DFT results

Formula  Space group  System  Method  Remark  Result  observed
SnMnZnN₃  C222  temperature: 300  Boltzmann equation in PET-OMat, on a structure that the potential relaxed and DFT didn't  without scattering by spins  Tr(κL)/3 at room temperature (BTE, ML interatomic potential) 14.92 W/(m K); largest principal value of the lattice thermal conductivity tensor at room temperature (machine learning interatomic potential, phonon BTE) 16.73 W/(m K); lowest directional lattice thermal conductivity at room temperature from the Boltzmann transport equation with a machine-learning interatomic potential 12.36 W/(m K); ratio of maximum to minimum directional lattice thermal conductivity at room temperature from the Boltzmann transport equation with a machine learning interatomic potential 1.35; MLIP-BTE average κ_lat at room temperature with no isotope scattering 15.58 W/(m K); κL along a at room temperature (MLIP, BTE) 16.73 W/(m K)  -
TaBi₂YBa₄O₁₂  P2/m  -  r2SCAN  -  formation energy with respect to competing phases 14 meV/atom  -
FePd (iron palladium)  I4₁/amd  -  r2SCAN  -  total magnetic moment per atom 1.8 μB per atom  FePd (alloy, Fm-3m): saturation moment per atom = 1.685 μB (magnetic induction)
Ti₃Ni₅O₁₂  R3̄  -  r²SCAN+U  -  density ρ 5.29 g/cc; formation energy with respect to competing phases 20 meV/atom  -
Ga₂Fe₁₅Y₂  R3̄m  -  r2SCAN  -  formation energy per atom 0.0 eV per atom  -
AlN (aluminum nitride)  P3m1  -  r2SCAN  without LO-TO splitting  maximum zone-center phonon frequency (no LO-TO splitting) 908 cm^-1  AlN (F-43m): highest zone-centre phonon = 646 cm⁻¹ (film, infrared spectroscopic ellipsometry)
SiSF₈  P1  -  r²SCAN+rVV10  -  total magnetic moment per atom 0.0 μB per atom  -
Zn2NiSeO6  C2/c  -  r²SCAN+U  the magnetic order is undecided  total magnetic moment per atom 0.2 μB per atom  -
NbWTc2  Fm-3m  (221) surface  r2SCAN  -  surface formation energy 3.0 J m-2  -
cubic perovskite strontium hafnate  -  -  PBE0  -  formation energy per atom -3.4 eV per atom  SrHfO3 (monoclinic): formation enthalpy = -1783.6 kJ/mol (298 K)
ZrZn₃Sb₈O₁₇  P1  -  r²SCAN+rVV10  -  total magnetic moment per atom 0.0 μB per atom  -
Ti₂AlLiN₄  P2/m  -  r2SCAN  -  density ρ 4.28 g/cc; formation energy with respect to competing phases 139 meV/atom; E_coh 5.69 eV per atom  -
Sn₂CuNi₂Sc₂Li  R3m  -  HSE06  -  calculated band gap 0.0 eV  -
Ta₄LiC₄  I4/m  -  r2SCAN  -  r2SCAN logarithmically averaged phonon energy ħω_log 31.7 meV; clean-limit London penetration depth (r2SCAN) 48 nm; clean-limit coherence length (r2SCAN) 571 nm; relative spread of the superconducting gap Δk across the Fermi surface in r2SCAN 34 %; r2SCAN-calculated λ × mean-squared phonon energy 1057 meV²  -
ZnGa₂Te₄ (zinc gallium telluride)  I4̄2m  wavelength: 193  HSE06 with independent particles, at long wavelengths  -  independent-particle refractive index n(λ → ∞) from the HSE06 band structure 2.88; long-wavelength birefringence in the independent-particle approximation with HSE06 bands 0.026  -
GdTaO3  Amm2  (120) surface  r2SCAN  -  surface formation energy 1.9 J m-2  -
Pd₂LaBaO₄  P4/mmm  -  r2SCAN  -  minimum plasma frequency over polarization directions 0.45 eV; ratio of the two largest principal plasma energies (smaller/larger) 1; fraction of incident solar radiation absorbed by a flat surface 65 %; light transmittance τv of a layer of thickness 10 nm under daylight illumination 68 %; Q_LSP (−ε′/ε″) at 633 nm 0.00; optical reflectivity at a wavelength of 633 nm 20 %  -
LiInSb4  F222  temperature: 600, bands: hse06, carriers: electrons, doping: 19  AMSET without the carriers' screening of phonons (r²SCAN's bands fitted to HSE06's, with spin-orbit coupling)  -  electron POP scattering rate at 600 K (undoped crystal) 23.1 per ps; AMSET-predicted Seebeck coefficient α at 600 K for 10¹⁹ cm⁻³ electron doping -330 uV/K  -
Ga2GeO5  Imm2  temperature: 300  HSE06  -  BTE-calculated κ_latt in the direction of easiest heat flow at room temperature (DFT-HSE06) 30.91 W/(m K); directionally averaged lattice thermal conductivity κL of the isotopically pure crystal at room temperature from the HSE06 phonon BTE 18.76 W/(m K); relative contribution of four-phonon processes to the scattering of heat-carrying modes at room temperature, from the Boltzmann transport equation with HSE06 4.4 %; thermal-conductivity-weighted median phonon mean free path at room temperature from HSE06 BTE calculations 92.3 nm; 300 K lattice thermal conductivity (LTC) along a from the Peierls–Boltzmann equation using HSE06 30.91 W/(m K); lattice thermal conductivity along the b axis at room temperature from the Boltzmann transport equation with HSE06 12.43 W/(m K)  -
HgV₂O₆ (mercury(II) metavanadate)  C2/m  -  a fit to the RPA's screening (on r²SCAN's bands)  -  screening parameter μ 1.39 Å⁻¹  -
LuPr₂CsI₂O₁₂  R3̄  -  r²SCAN0  4f levels left out  calculated band gap 6.2 eV  -
Cu3HfTa3O11  R-3c  -  r²SCAN+U  -  formation energy per atom -2.6 eV per atom  -
BiLa₈S₇  Fm3̄m  -  Meep, on r²SCAN  -  contrast of the reticle's dense line/space pattern 97.8 %; best focus (BF) difference between two pitches on the photomask 5.9 nm  -
TiSiSe  P4/nmm  -  r²SCAN+rVV10  -  shear modulus G 69 GPa; Young's modulus E 166 GPa  -
Re₂Rb₄O₉  P1  -  r2SCAN  -  volume per atom 20 A^3/atom  -
SnPo  Fm-3m  (331) surface  r²SCAN+rVV10  -  surface formation energy 0.4 J m-2  -
TaMnBa₂O₆  I4/mmm  -  r²SCAN+U  -  density ρ 7.48 g/cc; formation energy with respect to competing phases 2 meV/atom  -
Al₂Hf₆O  Fm3̄m  -  r2SCAN  -  formation energy per atom -0.8 eV per atom  -
LuRbF₄  P2₁/m  -  HSE06  -  calculated smallest direct band-gap energy Eg,dir 8.73 eV  -
CdAgRbTe₂  Pnma  -  HSE06+D3  -  calculated band gap 1.3 eV  -
NO₂F (nitryl fluoride)  Cc  (010) face  r²SCAN+rVV10  -  surface formation energy 0.1 J m-2  -
Ti₂O₃ (titanium(III) oxide)  Pbca  -  r²SCAN+U  -  shear modulus G 79 GPa; Young's modulus E 209 GPa  Ti2O3 (R-3c): shear modulus = 94.5 GPa